Simulation summary

compound  space group  case  method  remark  result  measured
Ag₃V  Pm3̄m, #221  -  HSE06  -  calculated bandgap 0.00 eV  -
BaSeO₄  I4₁/amd, #141  -  evGW@r2SCAN  -  calculated bandgap 8.03 eV  -
AgNi₃Fe₂  P4/mmm, #123  -  PBEsol  -  formation energy 0.07 eV atom⁻¹  -
K2SnHfSe4  P2/m  -  SOGGA  -  Hill-averaged shear modulus G_H 24.50 GPa; modulus of elasticity (Hill average) 60.66 GPa; isotropic Poisson ratio (VRH) 0.238; polycrystalline longitudinal elastic wave velocity v_l 3.662 km s⁻¹; polycrystalline transverse sound velocity 2.147 km s⁻¹; Debye temperature Θ_D from the average sound velocity 236.2 K  -
Be₅STe₄  R3m, #160  -1% biaxial strain in the (10-10) plane  HSE06  -  V/N 20.4 Å^3/atom  -
IrSrNaH₆  P3m1, #156  -  PBEsol  -  static ε_r 10.8  -
Nb₂Pb₂O₇  Cmc2₁, #36  -  r2SCAN  -  calculated bandgap 2.94 eV  -
GePbSi₃C₄Sn  P1, #1  -  r2SCAN  -  average distance from Pb to its 3 nearest neighbors 2.318 Å  -
SrAl2O4  C2  -0.75% biaxial strain in the (010) plane  PBEsol  -  E_strain 0.660 meV/atom; average in-plane stress (σ_xx + σ_yy)/2 (tensile > 0) -1.035 GPa  -
C₅H₃ClN₂O₂  P1, #1  at 6 GPa  rVV10  without LO-TO splitting  highest optical phonon frequency at Γ 3192 1/cm  -
Al3BAs3Sb  P3m1  -  HSE06  -  formation energy -0.15 eV atom⁻¹  -
2H-WSe₂  -  +3% biaxial strain in the (0001) plane  GW (G0W0 from HSE06)  -  calculated bandgap 1.21 eV  unstrained WSe2 (2H, P63/mmc): band gap 1.2 eV (bulk, indirect)
AuTa  P4/mmm, #123  3 + 3 superlattice  SCAN  -  V/N 17.1 Å^3/atom  -
ZnP₂  P3̄m1, #164  -  LDA  -  V/N 15.0 Å^3/atom  ZnP2 (P41212): volume 19.99 Å³/atom (diffraction)
RhAl2In  I-4m2  -  PBEsol  without LO-TO splitting  highest optical phonon frequency at Γ 304 1/cm  -
YCd2AsO6  R3  -  HSE06  -  calculated bandgap 3.58 eV  -
PbCdCu₂S₄  I4̄2m, #121  -  HSE06  -  V/N 22.2 Å^3/atom  -
Li₃H₃I₂ClBr₃  Cm, #8  +1% biaxial strain in the (001) plane  PBEsol  -  V/N 24.8 Å^3/atom  -
CaBaP₂As₂  P1̄, #2  -  HSE06  -  calculated bandgap 0.00 eV  -
ScLa₅O₉  Cm, #8  -  HSE06  -  maximum zone-centre vibrational frequency of the computational cell 618.3 1/cm  -
Cu2SnSiO6  Pmm2  -  rVV10  not the ground state  magnetization M 0.20 μ_B/atom  -
Pt2CuAu  I4/mmm  -  r2SCAN  -  V/N 15.0 Å^3/atom  -
cubic BaF₂  -  started as C2/m  HSE06+BSE  -  electron–hole binding energy of the lowest direct excitonic state 1.280 eV; lowest bright exciton energy 7.581 eV; RI at 589 nm (incl. excitons) 1.623  refractive index 1.45 (infrared window)
Ta₃N₂S  P6₃/mmc, #194  -  HSE06  doubtful: it includes the strain energy of another functional's geometry  formation energy -0.79 eV atom⁻¹  -